DFT results

| compound | space group | method | volume [Å³/atom] | lab value |
|---|---|---|---|---|
| NiAu$_6$Cu$_5$ | Immm, no. 71 | GGA-PBEsol | 14.1 | - |
| Rb2YScS4 | P-3m1 | r²SCAN+D3(BJ)-ATM | 25.5 | - |
| Ir$_4$CoAl$_5$ | P4/mmm, no. 123 | PET-OMat-S (machine-learned potential) | 13.3 | - |
| niobium disulfide (NbS$_2$) | R3m, no. 160 | r²SCAN+D3(BJ) | 19.2 | - |
| C1b MnPtSn | - | HSE12s | 20.5 | volume 20.48 Å³/atom (diffraction) |
| hexagonal zinc metatitanate | - | PET-MAD-S 1.6+D3(BJ) (machine-learned potential) | 10.2 | - |
| Cu2Ni4Pd | Cm | r²SCAN | 11.5 | - |
| BaNiGe2 | R-3m | PET-OMat-S (machine-learned potential) | 22.6 | - |
| MgYPdAg | F$\bar{4}$3m, no. 216 | r²SCAN | 20.0 | - |
| In5Sb3S3 | Pmm2 | GGA-PBEsol | 32.7 | - |
| Ti2VO6 | Pnnm | CHGNet 0.3.0 (machine-learned potential) | 11.3 | - |
| W$_6$PtAl | Pm$\bar{3}$, no. 200 | GGA-PBEsol | 15.4 | - |
| Cd2Mg3HgZn2S8 | C2 | PET-OMAD-S (machine-learned potential) | 22.5 | - |
| MgHgGePbP4 | I-4 | rVV10 | 25.4 | - |
| Pb$_5$MgSe$_3$S$_3$ | P4/mmm, no. 123 | GGA-PBEsol | 26.1 | - |
| Sc$_6$GaAl | Amm2, no. 38 | PET-OMAD-S (machine-learned potential) | 20.6 | - |